According to HSE06+D3, HfBr2 (space group P63/mmc) has a calculated least direct gap of 1.99 eV, a calculated band gap with spin-orbit coupling of 0.99 eV, a density of 8.18 g/cm³ and an energy above competing phases of 9 meV/atom.
When Cs3GeTe3 (C2/c) is measured, the volume is 43.44 Å³/atom (diffraction). At the r2SCAN+rVV10 level, Cs3GeTe3 (space group C2/c) shows a volume of 43.5 Å³/atom.
At the hybrid DFT (HSE06) level, MgSc2O4 (space group Fd-3m) shows a volume of 11.9 Å³/atom.
At the DFT (r2SCAN) level, CaPb2TeO6 (space group P-3) shows a volume of 19.3 Å³/atom.
According to Boltzmann equation in the hybrid HSE06, PbThMo10Re2Se6S10 (space group P-1) (temperature: 300) has a mean lattice thermal conductivity at 300 K by the Boltzmann equation in HSE06 of 0.73 W/(m K), a lattice thermal conductivity in its worst direction at 300 K by the Boltzmann equation in HSE06 of 0.60 W/(m K), a ratio of the best direction's lattice thermal conductivity to the worst's at 300 K by the Boltzmann equation in HSE06 of 1.55, a mean width of the phonons, as a share of their frequency, at 300 K by the Boltzmann equation in HSE06 of 2.13 % and a share of the lattice thermal conductivity that is tunnelling between modes at 300 K by the Boltzmann equation in HSE06 of 20.48 %.
According to r2SCAN+U, orthorhombic YFO has a bulk modulus of 194 GPa.
According to r2SCAN+rVV10, ZnInTeI (space group R3m) has a volume of 33.4 Å³/atom.
According to r2SCAN+U, Co2VO4 (space group P41) has a density of 5.23 g/cm³ and an energy above competing phases of -13 meV/atom.
According to hybrid DFT (HSE06), barium nickel trioxide (BaNiO3) (space group P63cm) has a magnetic moment of 0.00 μB/atom.
According to hybrid DFT (HSE06), Au3PS4 (space group I-42m) has a volume of 21.2 Å³/atom.
At the HSE06+D3 level, TaW12ReS28 (space group Pm) shows a formation energy of -0.90 eV/atom.
According to DFT (r2SCAN), LaPd3Se4 (space group Pm-3n) has a shear modulus of 28 GPa and a Young's modulus of 75 GPa.
At the DFT (PBEsol) level, the SrScSi (001) surface (space group P4/nmm) shows a surface energy of 0.41 J/m2.
According to G₀W₀@r2SCAN, Sc4Se3S2 (space group C2/m) (start: r²SCAN) has a lifetime of electrons at 2 eV by G0W0 of 1.6 fs, an inelastic mean free path of electrons at 2 eV by G0W0 of 0.2 nm and an inelastic mean free path of electrons at 5 eV by G0W0 of 0.7 nm.
At the r2SCANh level, LuGaO3 (space group P21/c) (remark: without LO-TO splitting) shows a highest zone-center phonon of 814 cm-1.
At the DFT (r2SCAN) level, YMnCo4 (space group P-6m2) shows a largest atomic moment of 3.27 μB, a magnetisation of 1.30 T, a size of the spin polarisation at Fermi level of 50 % and a lead of parallel spins over the best other order of 109 meV per magnetic atom.